## Al2PAs in Pm
GW (G₀W₀@PBEsol) results
computed lowest direct band-gap energy E_dir: 1.968 eV

## tin dioxide, 2D sheet
PBE+D3(BJ) results
computed lowest direct band-gap energy E_dir: 3.178 eV

## HfSiC2 in R3m, +2% biaxial strain in (0001), no Poisson relaxation
rev-vdW-DF2 results
total energy per atom referenced to zero strain: 11.78 meV per atom
average in-plane stress (tensile positive): 6.847 GPa

## NiPt3Si4 in Pm
PET-OMat-S (machine-learned potential) results
remark: without LO-TO splitting
top zone-centre optical mode: 427 cm⁻¹

## Al2TeSe in R3m
optB86b-vdW results
computed lowest direct band-gap energy E_dir: 1.249 eV

## MnMoP2 in P-3m1
PET-OMat-S (machine-learned potential) results
elastic tensor component C44: 204.7 GPa
Poisson's ratio ν_H in the Hill approximation: 0.236
aggregate compressional wave velocity V_P: 6.844 km s⁻¹
transverse sound velocity v_t of the polycrystalline aggregate: 4.023 km s⁻¹
elastic Debye temperature θ_D: 556.7 K

## VW2 in Fmmm, -0.8% biaxial strain in the (001) plane
DFT (PBEsol) results
largest W–ligand distance in the first coordination shell: 3.152 Å
strain perpendicular to the (001) plane: 0.737 %

## hexagonal iron(II) telluride
DFT (PBE) results
cell volume per atom: 18.6 Å^3/atom
experimental value: volume 17.67 Å³/atom (diffraction)

## CdMgCl4, 2D sheet
PW91 results
computed electronic band gap: 4.10 eV

## Hg4PbS5 in Imm2
PBE+D3 results
remark: doubtful: it includes the strain energy of another functional's geometry
formation enthalpy: -0.21 eV per atom

## WN in P-6m2, on the lattice of TaN
PET-MAD-S 1.6 (machine-learned potential) results
lowest zone-center optical phonon frequency (negative if imaginary): 326.3 cm⁻¹

## Bi6YNa in P4/mmm
PET-OMAD-S (machine-learned potential) results
formation enthalpy: -0.32 eV per atom

## Zn8S7Te in P3m1, ε = +2.4% along [11-20], all other strain components zero
DFT (PBEsol) results
total energy per atom referenced to zero strain: 3.830 meV per atom
uniaxial normal stress (compression negative): 2.721 GPa

## Sn2CdCaLi4 in R-3m
PBE+rVV10L results
DOS within ~0.2 eV of E_F: 0.266 states/eV per atom

## LuVGe4 in F222
DFT (PBEsol) results
DOS within ~0.2 eV of E_F: 0.447 states/eV per atom

## Ge4Si in I-4m2
DFT (PBEsol) results
formation enthalpy: 0.01 eV per atom

## AlGa2B3N6 in Amm2
PBEsol+D3(BJ) results
remark: doubtful
harmonic average of the effective mass of holes over crystal directions: 0.850 m_0

## AlSe, sheet
r2SCAN meta-GGA results
computed lowest direct band-gap energy E_dir: 3.014 eV

## NbTiBa2Se6 in P-3m1
r2SCAN meta-GGA results
remark: doubtful: it includes the strain energy of another functional's geometry
formation enthalpy: -1.63 eV per atom

## NbTaCu2O6 in R3
PBE+U results
computed electronic band gap: 1.17 eV

## WHfN in P31m, +2.4% biaxial strain in (11-20), no Poisson relaxation
r2SCAN meta-GGA results
mean nearest-neighbour distance: 2.151 Å
minimum first-shell distance around N: 2.081 Å
largest N–ligand distance in the first coordination shell: 2.278 Å

## NbTaN2 in Imm2
PW91 results
cell volume per atom: 11.0 Å^3/atom

## MoHfN2 in P-6
DFT (PBE) results
cell volume per atom: 11.6 Å^3/atom

## VMoS4 in P-6m2, +0.5% (0001) biaxial strain
PBE+D3(BJ) results
cell volume per atom: 17.0 Å^3/atom

## Bi2Te2S, 2D sheet, +3.6% uniaxial strain along the shortest lattice vector
DFT (PBE) results
lowest zone-center optical phonon frequency (negative if imaginary): 31.03 cm⁻¹

## SnPb2S2Te in Immm, -4.5% (001) biaxial strain
WC results
computed electronic band gap: 0.00 eV

## Al2Ga2AsSb3 in R3m
DFT-LDA results
transverse sound velocity v_t of the polycrystalline aggregate: 2.676 km s⁻¹
elastic Debye temperature θ_D: 296.5 K

## BiOF in R-3m, -3.6% biaxial strain in the (0001) plane, other dimensions held
DFT (PBEsol) results
total energy per atom referenced to zero strain: 34.28 meV per atom
average in-plane stress (tensile positive): -10.37 GPa

## Ta3TiC4 in Pmmm, -1.5% uniaxial strain along [010]
PW91 results
remark: doubtful: the k-mesh, or the interpolation on it, may be too coarse
DOS within ~0.2 eV of E_F: 0.333 states/eV per atom

## NbPBr in P3m1
rev-vdW-DF2 results
cell volume per atom: 21.6 Å^3/atom

## Ga2SeTe2 in R-3m
LDA (VWN) results
DOS within ~0.2 eV of E_F: 0.410 states/eV per atom

## lithium gallate in P41212
HSE06 hybrid DFT results
computed electronic band gap: 5.08 eV
experimental value: LiGaO2 (orthorhombic, Pna21): band gap 5.6 eV